Formula & Symmetry & Functional & Atomic volume [Å³/atom] & lab value \\
\hline
BaCaSi & Pnma & LAK & 33.3 & - \\
Bi2O2Se & P-3 & r2SCAN+D4 & 20.5 & Bi2O2Se (I4/mmm): volume 18.49 Å³/atom (diffraction) \\
CuFeCl4 & Cmcm & r2SCAN+rVV10 & 20.5 & - \\
Cs3SrTlSn3 & P21/m & r2SCAN & 46.8 & - \\
Cs2Pd3Tl5 & R-3m & r2SCAN & 30.8 & - \\
Ca4PrPd2Cd3 & P4/mmm & r2SCAN & 25.4 & - \\
spinel Ni3O4 & - & r2SCAN+U & 9.7 & - \\
TcCo3 & P63/mmc & r2SCAN & 11.3 & - \\
stannite-type Cu2CdSnTe4 & - & r2SCAN & 30.2 & - \\
Cs2Tl3Bi3 & R3m & PBE & 43.0 & - \\
MgBe2BP2O8(PO4) & I-4 & HSE06 & 10.8 & - \\
Fe6Ge2B & P-62m & r2SCAN & 11.4 & - \\
MnAl2SiO6 & C2 & r2SCAN+U & 10.1 & - \\
NaFe2VN4 & Pmn21 & r2SCAN & 11.9 & - \\
Pd2RhTe2 & P-3m1 & r2SCAN+rVV10 & 19.8 & - \\
RhNb3Se6 & P6322 & r2SCAN & 19.9 & - \\